At the vdW-DF-C09 level, Ca2Pd2In [Immm] shows a computed E_g of 0.00 eV.
At the WC level, Ni4CuAu [P-3m1, No. 164] (superlattice with 1/1 periodicity) shows a computed E_g of 0.00 eV.
According to MACE-MPA-0 (machine-learned potential), MgRu2CoC [P4/mmm] has a formation energy per atom of -0.01 eV per atom.
At the r2SCAN level, CoSi2 [I4/mcm, No. 140] shows an atomic volume of 11.8 A^3/atom. Experimentally, CoSi2 (Fm-3m) has a volume of 12.87 Å³/atom (diffraction).
At the LDA level, Hf2Ti2Te3Se3 [Pm] (1 + 1 superlattice) shows an electronic DOS in a window of about ±0.4 eV centered on the Fermi energy of 0.653 states/eV per atom.
At the r2SCAN+D3(BJ) level, a nanosheet of Te2As2S shows an E_vac − E_VBM of 5.01 eV.
According to r2SCAN, Ge2AsP [Aem2] (2 + 2 superlattice) has an atomic volume of 19.1 A^3/atom.
At the r2SCAN level, 2H-CuGaO2 [P6_3/mmc, No. 194] shows an electron effective mass m* of 0.49 m_0.